First-principles data

- Rb3Br2Cl [P4/mmm]: r²SCAN+rVV10 volume per atom 32.4 Å3/atom
- α-Zr(0001) surface [P6$_3$/mmc]: r²SCAN+rVV10 work function φ 4.35 eV [observed: Zr (P63/mmc): work function = 4.05 eV (photoelectric measurement)]
- monoclinic Y$_5$Ge$_3$C [C2/m], without spin polarization: r²SCAN computed energy band gap 0.00 eV
- Y7Bi4 [C2/m]: r²SCAN+rVV10 volume per atom 30.2 Å3/atom
- monoclinic Hf$_3$TiN$_2$ [Pm]: r²SCAN ρ$_{calc}$ 11.60 g/cm3, signed distance to the hull of all other phases (positive above) 34 meV/atom, energy of cohesion 6.91 eV/atom, Fermi-level density of states 0.41 per eV per atom
- tetragonal YB$_2$C$_2$(112) surface [P4/mbm]: r²SCAN+rVV10 surface formation energy 2.12 J m-2
- cubic Ga$_4$BiAs$_3$ [P-43m]: HSE06+D3 ΔE$_f$ -0.26 eV/atom
- orthorhombic CoGe$_2$ [Cmce], compare: mixture: LDA against the same mixture relaxed again ΔE$_{LDA}$ vs. competing-phase mixture -47 meV/atom
- cubic Pb$_{15}$ZnTe$_{16}$ [Im-3m]: HSE computed energy band gap 0.75 eV
- monoclinic BaGa$_2$As$_2$ [P2$_1$/c]: r²SCAN rigidity modulus 27 GPa, elastic modulus (E) 67 GPa
- monoclinic CuCrP$_2$Te$_6$ [C2]: r²SCAN+rVV10 ΔE$_f$ -0.07 eV/atom
- orthorhombic Gd$_3$GaO$_6$ [Cmc2$_1$], carriers: electrons: HSE (remark: without spin-orbit coupling) minimum vertical separation between the two lowest conduction bands near the CBM (HSE06, up to 5 eV) 0.96 eV
- orthorhombic Ta$_2$Ni$_3$Se$_8$ [Pbam]: r²SCAN+rVV10 rigidity modulus 28 GPa, elastic modulus (E) 68 GPa
- hexagonal NbSe [P-6m2]: r²SCAN+rVV10 compression modulus 163 GPa
- orthorhombic Lu$_2$Ni$_2$Al [Immm]: r²SCAN+rVV10 compression modulus 110 GPa
- triclinic CsSb$_2$S$_4$ [P-1]: G0W0 with spin-orbit coupling computed energy band gap 2.12 eV [observed: optical gap = 2.05 eV (at an unstated temperature)]